{"formula": "Sc2CuAl", "sg": "P4/mmm", "xc": "r²SCAN", "remark": "metallic, and in good metals electrons carry most of the heat", "bulk modulus divided by modulus of rigidity": 1.75, "longitudinal sound velocity [km s⁻¹]": 6.13, "S-wave velocity VS [km s⁻¹]": 3.49, "mean sound speed [km s⁻¹]": 3.88, "Debye temperature θD [K]": 439, "κ_min [W/mK]": 1.1}
{"formula": "Y4Pd12P", "sg": "Im-3m", "xc": "r²SCAN", "remark": "metallic, and in good metals electrons carry most of the heat", "bulk modulus divided by modulus of rigidity": 3.69, "longitudinal sound velocity [km s⁻¹]": 4.52, "S-wave velocity VS [km s⁻¹]": 2.02, "mean sound speed [km s⁻¹]": 2.28, "Debye temperature θD [K]": 263, "κ_min [W/mK]": 0.72}
{"formula": "BaSr2Ti2O7", "sg": "I4/mmm", "xc": "r²SCAN", "bulk modulus divided by modulus of rigidity": 1.66, "longitudinal sound velocity [km s⁻¹]": 7.07, "S-wave velocity VS [km s⁻¹]": 4.08, "mean sound speed [km s⁻¹]": 4.53, "Debye temperature θD [K]": 569, "κ_min [W/mK]": 1.5}
{"formula": "Ca2Mn2O7", "sg": "P-1", "xc": "r²SCAN+U", "bulk modulus divided by modulus of rigidity": 1.91, "longitudinal sound velocity [km s⁻¹]": 6.11, "S-wave velocity VS [km s⁻¹]": 3.39, "mean sound speed [km s⁻¹]": 3.78, "Debye temperature θD [K]": 482, "κ_min [W/mK]": 1.3}
{"formula": "AgSnSbS4", "sg": "Imma", "xc": "r²SCAN", "bulk modulus divided by modulus of rigidity": 3.54, "longitudinal sound velocity [km s⁻¹]": 4.23, "S-wave velocity VS [km s⁻¹]": 1.91, "mean sound speed [km s⁻¹]": 2.16, "Debye temperature θD [K]": 223, "κ_min [W/mK]": 0.54}
{"formula": "AgAuSe", "sg": "P21", "xc": "r²SCAN+rVV10", "bulk modulus divided by modulus of rigidity": 2.51, "longitudinal sound velocity [km s⁻¹]": 2.50, "S-wave velocity VS [km s⁻¹]": 1.27, "mean sound speed [km s⁻¹]": 1.43, "Debye temperature θD [K]": 150, "κ_min [W/mK]": 0.35}
{"formula": "C16H16N4O4", "sg": "P-1", "xc": "r²SCAN+rVV10", "bulk modulus divided by modulus of rigidity": 2.24, "longitudinal sound velocity [km s⁻¹]": 5.41, "S-wave velocity VS [km s⁻¹]": 2.86, "mean sound speed [km s⁻¹]": 3.20, "Debye temperature θD [K]": 469, "κ_min [W/mK]": 1.5}
{"formula": "AgAlGeSe4", "sg": "I-4", "xc": "r²SCAN+rVV10", "bulk modulus divided by modulus of rigidity": 2.07, "longitudinal sound velocity [km s⁻¹]": 3.61, "S-wave velocity VS [km s⁻¹]": 1.95, "mean sound speed [km s⁻¹]": 2.18, "Debye temperature θD [K]": 223, "κ_min [W/mK]": 0.49}
{"formula": "Nb2AuAl3", "sg": "P63/mmc", "xc": "r²SCAN", "remark": "metallic, and in good metals electrons carry most of the heat", "bulk modulus divided by modulus of rigidity": 1.57, "longitudinal sound velocity [km s⁻¹]": 6.18, "S-wave velocity VS [km s⁻¹]": 3.63, "mean sound speed [km s⁻¹]": 4.02, "Debye temperature θD [K]": 475, "κ_min [W/mK]": 1.2}
{"formula": "Mg2InNbN4", "sg": "Pmn21", "xc": "r²SCAN", "bulk modulus divided by modulus of rigidity": 2.31, "longitudinal sound velocity [km s⁻¹]": 6.72, "S-wave velocity VS [km s⁻¹]": 3.52, "mean sound speed [km s⁻¹]": 3.94, "Debye temperature θD [K]": 490, "κ_min [W/mK]": 1.3}
{"formula": "KBa4Bi3O", "sg": "I4/mcm", "xc": "r²SCAN+rVV10", "bulk modulus divided by modulus of rigidity": 1.50, "longitudinal sound velocity [km s⁻¹]": 2.90, "S-wave velocity VS [km s⁻¹]": 1.72, "mean sound speed [km s⁻¹]": 1.91, "Debye temperature θD [K]": 170, "κ_min [W/mK]": 0.32}
{"formula": "Mn2TaSi", "sg": "Fm-3m", "xc": "r²SCAN", "remark": "metallic, and in good metals electrons carry most of the heat", "bulk modulus divided by modulus of rigidity": 2.00, "longitudinal sound velocity [km s⁻¹]": 6.34, "S-wave velocity VS [km s⁻¹]": 3.47, "mean sound speed [km s⁻¹]": 3.87, "Debye temperature θD [K]": 498, "κ_min [W/mK]": 1.4}
{"formula": "Sr2Pt3AuSi4", "sg": "P-4m2", "xc": "r²SCAN", "remark": "metallic, and in good metals electrons carry most of the heat", "bulk modulus divided by modulus of rigidity": 2.51, "longitudinal sound velocity [km s⁻¹]": 4.44, "S-wave velocity VS [km s⁻¹]": 2.26, "mean sound speed [km s⁻¹]": 2.54, "Debye temperature θD [K]": 285, "κ_min [W/mK]": 0.71}
{"formula": "SrIrIn2", "sg": "Cmcm", "xc": "r²SCAN", "remark": "metallic, and in good metals electrons carry most of the heat", "bulk modulus divided by modulus of rigidity": 2.21, "longitudinal sound velocity [km s⁻¹]": 3.34, "S-wave velocity VS [km s⁻¹]": 1.77, "mean sound speed [km s⁻¹]": 1.98, "Debye temperature θD [K]": 204, "κ_min [W/mK]": 0.46}
{"formula": "HfMnCo2Ir2Al2", "sg": "P-4m2", "xc": "r²SCAN", "remark": "metallic, and in good metals electrons carry most of the heat", "bulk modulus divided by modulus of rigidity": 2.01, "longitudinal sound velocity [km s⁻¹]": 5.29, "S-wave velocity VS [km s⁻¹]": 2.89, "mean sound speed [km s⁻¹]": 3.23, "Debye temperature θD [K]": 401, "κ_min [W/mK]": 1.1}
{"formula": "Ba2GaSnAs", "sg": "P21/m", "xc": "r²SCAN+rVV10", "bulk modulus divided by modulus of rigidity": 1.81, "longitudinal sound velocity [km s⁻¹]": 3.26, "S-wave velocity VS [km s⁻¹]": 1.84, "mean sound speed [km s⁻¹]": 2.05, "Debye temperature θD [K]": 185, "κ_min [W/mK]": 0.36}
{"formula": "rhombohedral Bi2Te3", "sg": "R-3m", "xc": "r²SCAN+rVV10", "bulk modulus divided by modulus of rigidity": 1.61, "longitudinal sound velocity [km s⁻¹]": 2.66, "S-wave velocity VS [km s⁻¹]": 1.55, "mean sound speed [km s⁻¹]": 1.72, "Debye temperature θD [K]": 157, "κ_min [W/mK]": 0.30, "lab value": "longitudinal speed of sound = 2600 m/s (bulk reference value), transverse speed of sound = 1.55 km/s (polycrystal, 300 K, resonant ultrasound), mean speed of sound = 1.778 km/s (continuous-wave resonance), Debye temperature = 155 K (rhombohedral)"}
{"formula": "Y5Ge3O", "sg": "P63/mcm", "xc": "r²SCAN", "remark": "metallic, and in good metals electrons carry most of the heat", "bulk modulus divided by modulus of rigidity": 1.37, "longitudinal sound velocity [km s⁻¹]": 5.54, "S-wave velocity VS [km s⁻¹]": 3.37, "mean sound speed [km s⁻¹]": 3.72, "Debye temperature θD [K]": 398, "κ_min [W/mK]": 0.88}
{"formula": "LuMoO4Br", "sg": "P-1", "xc": "r²SCAN", "bulk modulus divided by modulus of rigidity": 2.19, "longitudinal sound velocity [km s⁻¹]": 4.19, "S-wave velocity VS [km s⁻¹]": 2.23, "mean sound speed [km s⁻¹]": 2.49, "Debye temperature θD [K]": 288, "κ_min [W/mK]": 0.72}
{"formula": "LaFeAs2", "sg": "Pmma", "xc": "r²SCAN", "remark": "metallic, and in good metals electrons carry most of the heat", "bulk modulus divided by modulus of rigidity": 1.91, "longitudinal sound velocity [km s⁻¹]": 4.62, "S-wave velocity VS [km s⁻¹]": 2.56, "mean sound speed [km s⁻¹]": 2.86, "Debye temperature θD [K]": 307, "κ_min [W/mK]": 0.71}
{"formula": "ZnInAlTe4", "sg": "I-4", "xc": "r²SCAN+rVV10", "bulk modulus divided by modulus of rigidity": 1.75, "longitudinal sound velocity [km s⁻¹]": 3.35, "S-wave velocity VS [km s⁻¹]": 1.91, "mean sound speed [km s⁻¹]": 2.12, "Debye temperature θD [K]": 198, "κ_min [W/mK]": 0.39}
{"formula": "NiFeS4", "sg": "P21/c", "xc": "r²SCAN", "bulk modulus divided by modulus of rigidity": 1.15, "longitudinal sound velocity [km s⁻¹]": 7.28, "S-wave velocity VS [km s⁻¹]": 4.62, "mean sound speed [km s⁻¹]": 5.09, "Debye temperature θD [K]": 625, "κ_min [W/mK]": 1.6}
{"formula": "ScNb2C2", "sg": "C2/c", "xc": "r²SCAN", "remark": "metallic, and in good metals electrons carry most of the heat", "bulk modulus divided by modulus of rigidity": 1.80, "longitudinal sound velocity [km s⁻¹]": 7.29, "S-wave velocity VS [km s⁻¹]": 4.12, "mean sound speed [km s⁻¹]": 4.58, "Debye temperature θD [K]": 569, "κ_min [W/mK]": 1.5}
{"formula": "CoNi2Sb6", "sg": "P-31m", "xc": "r²SCAN", "remark": "metallic, and in good metals electrons carry most of the heat", "bulk modulus divided by modulus of rigidity": 1.42, "longitudinal sound velocity [km s⁻¹]": 4.89, "S-wave velocity VS [km s⁻¹]": 2.95, "mean sound speed [km s⁻¹]": 3.26, "Debye temperature θD [K]": 353, "κ_min [W/mK]": 0.79}
{"formula": "Zr2PdCu", "sg": "Amm2", "xc": "r²SCAN", "remark": "metallic, and in good metals electrons carry most of the heat", "bulk modulus divided by modulus of rigidity": 5.17, "longitudinal sound velocity [km s⁻¹]": 4.63, "S-wave velocity VS [km s⁻¹]": 1.82, "mean sound speed [km s⁻¹]": 2.06, "Debye temperature θD [K]": 232, "κ_min [W/mK]": 0.66}
{"formula": "Sr2Mn(PO4)(P2O7)", "sg": "P21/c", "xc": "r²SCAN+U", "bulk modulus divided by modulus of rigidity": 1.62, "longitudinal sound velocity [km s⁻¹]": 5.67, "S-wave velocity VS [km s⁻¹]": 3.30, "mean sound speed [km s⁻¹]": 3.66, "Debye temperature θD [K]": 468, "κ_min [W/mK]": 1.3}
{"formula": "Y3Ir2Si4", "sg": "C2/m", "xc": "r²SCAN", "remark": "metallic, and in good metals electrons carry most of the heat", "bulk modulus divided by modulus of rigidity": 2.30, "longitudinal sound velocity [km s⁻¹]": 5.09, "S-wave velocity VS [km s⁻¹]": 2.67, "mean sound speed [km s⁻¹]": 2.99, "Debye temperature θD [K]": 330, "κ_min [W/mK]": 0.80}
{"formula": "Ca4In3Ge4", "sg": "C2/m", "xc": "r²SCAN", "remark": "metallic, and in good metals electrons carry most of the heat", "bulk modulus divided by modulus of rigidity": 1.77, "longitudinal sound velocity [km s⁻¹]": 4.20, "S-wave velocity VS [km s⁻¹]": 2.38, "mean sound speed [km s⁻¹]": 2.65, "Debye temperature θD [K]": 272, "κ_min [W/mK]": 0.59}
{"formula": "La3Ni3Zn", "sg": "Cmcm", "xc": "r²SCAN", "remark": "metallic, and in good metals electrons carry most of the heat", "bulk modulus divided by modulus of rigidity": 9.56, "longitudinal sound velocity [km s⁻¹]": 3.28, "S-wave velocity VS [km s⁻¹]": 0.99, "mean sound speed [km s⁻¹]": 1.13, "Debye temperature θD [K]": 122, "κ_min [W/mK]": 0.38}
{"formula": "La2PtGa2", "sg": "C2/m", "xc": "r²SCAN", "remark": "metallic, and in good metals electrons carry most of the heat", "bulk modulus divided by modulus of rigidity": 3.31, "longitudinal sound velocity [km s⁻¹]": 3.37, "S-wave velocity VS [km s⁻¹]": 1.56, "mean sound speed [km s⁻¹]": 1.76, "Debye temperature θD [K]": 179, "κ_min [W/mK]": 0.42}
{"formula": "Sr2InRuO6", "sg": "C2/m", "xc": "r²SCAN", "bulk modulus divided by modulus of rigidity": 2.79, "longitudinal sound velocity [km s⁻¹]": 6.17, "S-wave velocity VS [km s⁻¹]": 3.04, "mean sound speed [km s⁻¹]": 3.41, "Debye temperature θD [K]": 432, "κ_min [W/mK]": 1.2}
{"formula": "CeNi", "sg": "Cmcm", "xc": "r²SCAN", "remark": "metallic, and in good metals electrons carry most of the heat", "bulk modulus divided by modulus of rigidity": 3.85, "longitudinal sound velocity [km s⁻¹]": 3.03, "S-wave velocity VS [km s⁻¹]": 1.33, "mean sound speed [km s⁻¹]": 1.50, "Debye temperature θD [K]": 164, "κ_min [W/mK]": 0.42}